GGA-PBE gives Al1 Ni1 P1 (Pnma, orthorhombic) a volume of 13.3 Å³/atom.
a learned potential, on a structure that the potential relaxed and DFT didn't predicts that Rb2Sr2Ir2O9 (P63/mmc) has a volume by a learned potential, on a structure that it relaxed and DFT didn't of 15.65 Å³ per atom, a formation energy by a learned potential, on a structure that it relaxed and DFT didn't of -1.650 eV per atom and an energy above rivals by a learned potential, on a structure that it relaxed and DFT didn't of -5 meV per atom.
vdW-DF-cx predicts that B1 S1 Se2 Tl1 (Cc, monoclinic) has a density of 6.02 g/cm³ and an energy above competing phases of -6 meV/atom.
In the lab, ZrCl2 (R3m) shows a volume of 21.33 Å³/atom (diffraction). GGA-PBE predicts that ZrCl2 (Pnma) has a volume of 26.3 Å³/atom.
r²SCAN+rVV10 predicts that Cl5 Cs3 Tl2 (I4/m, tetragonal) has a net magnetic moment of 0.00 μB/atom.
r²SCAN, calibrated predicts that Fe2 Mn4 O7 Zn1 (C2/m, monoclinic) (element: Fe) has an isomer shift of ⁵⁷Fe of 1.05 mm/s.
HSE06+D3 gives I1 O1 Y1 (P4/nmm, tetragonal) a net magnetic moment of 0.00 μB/atom.
r²SCAN gives Ba1 F8 Xe1 (I-4, tetragonal) a volume of 17.8 Å³/atom.
r²SCAN+D4 gives Cl7 H3 N2 Si3 (P1, triclinic) a lattice energy of 78.1 kJ/mol.
r²SCAN+rVV10 predicts that Rb1 S5 Sb1 Y2 (P2₁/m, monoclinic) has a formation energy of -1.70 eV/atom.
r²SCAN+D4 gives H1 O2 Rh1 (Pnnm, orthorhombic) a density of 6.96 g/cm³.
r²SCAN+U, with Eu²⁺ and U = 5 eV gives NaEuPO4 (P3m1) a position of the lowest empty 4f level by r2SCAN+U of 12.5 eV and a position of the highest filled 4f level by r2SCAN+U of 2.1 eV.